Calculations on Pb2WMoO8 (I-4) with PET-OMat-S (machine-learned potential) yield a Hill-averaged shear modulus G_H of 22.95 GPa, a modulus of elasticity (Hill average) of 61.70 GPa, a C11 of 100.1 GPa, a C12 of 60.77 GPa, a C13 of 47.71 GPa and a C33 of 86.89 GPa.
Calculations on Mo6SnAs (Pm-3) with PET-OMAD-S (machine-learned potential) yield a Hill-averaged shear modulus G_H of 115.2 GPa, a modulus of elasticity (Hill average) of 296.3 GPa, a C11 of 437.1 GPa, a C12 of 126.5 GPa and a C44 of 94.26 GPa.
Calculations on Mg4ZrHfO8 (C2/m) with SevenNet-l3i5 (machine-learned potential) yield a Hill-averaged shear modulus G_H of 60.80 GPa, a modulus of elasticity (Hill average) of 157.2 GPa, a ν (Hill average) of 0.293, a longitudinal acoustic velocity (polycrystalline average) of 6.553 km/s, a transverse elastic wave velocity in the polycrystal of 3.546 km/s and a Debye temperature from elastic wave velocities of 512.6 K.
Calculations on NiO (R-3m) with DFT-r2SCAN yield a Hill-averaged shear modulus G_H of 101.5 GPa, a modulus of elasticity (Hill average) of 263.8 GPa, a C11 of 350.7 GPa, a C12 of 147.1 GPa, a C13 of 162.2 GPa and a C33 of 323.6 GPa. Measurements on it find a shear modulus of 89.5 GPa (trigonal, single crystal, 300 K, Hill average from single-crystal constants, ultrasonic pulse) and a Young's modulus of 231.9 GPa (single crystal, 298 K, Voigt-Reuss-Hill average of measured pseudocubic elastic constants).
With PET-OMAD-S (machine-learned potential), we obtain for hexagonal close-packed Pd a Hill-averaged shear modulus G_H of 34.23 GPa, a modulus of elasticity (Hill average) of 97.04 GPa, a C11 of 254.2 GPa, a C12 of 202.7 GPa, a C13 of 141.1 GPa and a C33 of 285.2 GPa. In the lab, Pd (cubic, Fm-3m) shows a shear modulus of 46.15 GPa (298 K). In the lab, Pd (fcc, Fm-3m) shows a Young's modulus of 117 GPa.
With MEAM (force field), we obtain for FeCoNi2 (C2/m) a Hill-averaged shear modulus G_H of 86.07 GPa, a modulus of elasticity (Hill average) of 227.0 GPa, a ν (Hill average) of 0.319, a longitudinal acoustic velocity (polycrystalline average) of 6.145 km/s, a transverse elastic wave velocity in the polycrystal of 3.170 km/s and a Debye temperature from elastic wave velocities of 471.6 K.
With PET-MAD-S 1.6 (machine-learned potential), we obtain for NbSi4C5 (P3m1) (remark: doubtful: the cell is unstable against strain in DFT) a Hill-averaged shear modulus G_H of 127.7 GPa, a modulus of elasticity (Hill average) of 317.2 GPa, a C11 of 418.5 GPa, a C12 of 93.11 GPa, a C13 of 89.16 GPa and a C33 of 470.4 GPa.
Calculations on SnGe3Si2N8 (Pm) with MACE-MPA-0 (machine-learned potential) yield a Hill-averaged shear modulus G_H of 63.92 GPa, a modulus of elasticity (Hill average) of 169.6 GPa, a ν (Hill average) of 0.327, an empirically estimated Vickers hardness of 9.652 GPa, a longitudinal acoustic velocity (polycrystalline average) of 7.223 km/s and a transverse elastic wave velocity in the polycrystal of 3.665 km/s.
With DFT-PBE, we obtain for wurtzite AlSb (P6_3mc) a Hill-averaged shear modulus G_H of 28.17 GPa, a modulus of elasticity (Hill average) of 71.02 GPa, a C11 of 90.88 GPa, a C12 of 33.16 GPa and a C13 of 23.14 GPa. As measured, AlSb (F-43m) has a shear modulus of 31.9 GPa. As measured, AlSb (zincblende, F-43m) has a Young's modulus of 79.4 GPa (isotropic polycrystal average).
Calculations on In4Sb3P (P-43m) with DFT-PBE yield a Hill-averaged shear modulus G_H of 20.84 GPa, a modulus of elasticity (Hill average) of 53.42 GPa, a C11 of 59.83 GPa, a C12 of 31.24 GPa and a C44 of 26.83 GPa.
Calculations on Li3Ag3Sn2 (Pmm2) with SevenNet-0 (machine-learned potential) yield a Hill-averaged shear modulus G_H of 12.15 GPa and a modulus of elasticity (Hill average) of 33.59 GPa.
With GFN1-xTB (tight binding), we obtain for wurtzite GaN (P63mc) a Hill-averaged shear modulus G_H of 52.93 GPa, a modulus of elasticity (Hill average) of 134.5 GPa, a C11 of 175.8 GPa, a C12 of 64.69 GPa, a C13 of 49.40 GPa and a C33 of 201.1 GPa. Experimentally, it has a shear modulus of 121 GPa (hexagonal, Voigt average of measured single-crystal stiffnesses), a Young's modulus of 287 GPa (wurtzite), a C11 of 390 GPa (wurtzite), a C12 of 145 GPa (wurtzite), a C13 of 106 GPa (wurtzite, single crystal, bulk) and a C33 of 398 GPa (wurtzite, single crystal, bulk).
With DFT-r2SCAN, we obtain for Ga3AlSb4 (P-4m2) a Hill-averaged shear modulus G_H of 34.19 GPa, a modulus of elasticity (Hill average) of 84.75 GPa, a C11 of 105.6 GPa, a C12 of 19.03 GPa and a C13 of 38.06 GPa.
Calculations on Li3Pb (Fm-3m) (on the lattice of Li3Ga) with MACE-MPA-0 (machine-learned potential) yield a Hill-averaged shear modulus G_H of 19.96 GPa, a modulus of elasticity (Hill average) of 50.45 GPa, a C11 of 46.63 GPa, a C12 of 30.14 GPa, a C44 of 35.55 GPa and a ν (Hill average) of 0.264.
With PET-OMat-S (machine-learned potential), we obtain for Li2IrMoO6 (R3) a Hill-averaged shear modulus G_H of 93.39 GPa, a modulus of elasticity (Hill average) of 232.9 GPa, a C11 of 270.5 GPa, a C12 of 64.92 GPa, a C13 of 117.3 GPa and a C33 of 241.3 GPa.
With GFN1-xTB (tight binding), we obtain for HfSi5C6 (P3m1) (remark: doubtful: the cell is unstable against strain in DFT) a Hill-averaged shear modulus G_H of 41.10 GPa, a modulus of elasticity (Hill average) of 114.4 GPa, a C11 of 342.6 GPa, a C12 of 110.1 GPa, a C13 of 80.86 GPa and a C33 of 357.8 GPa.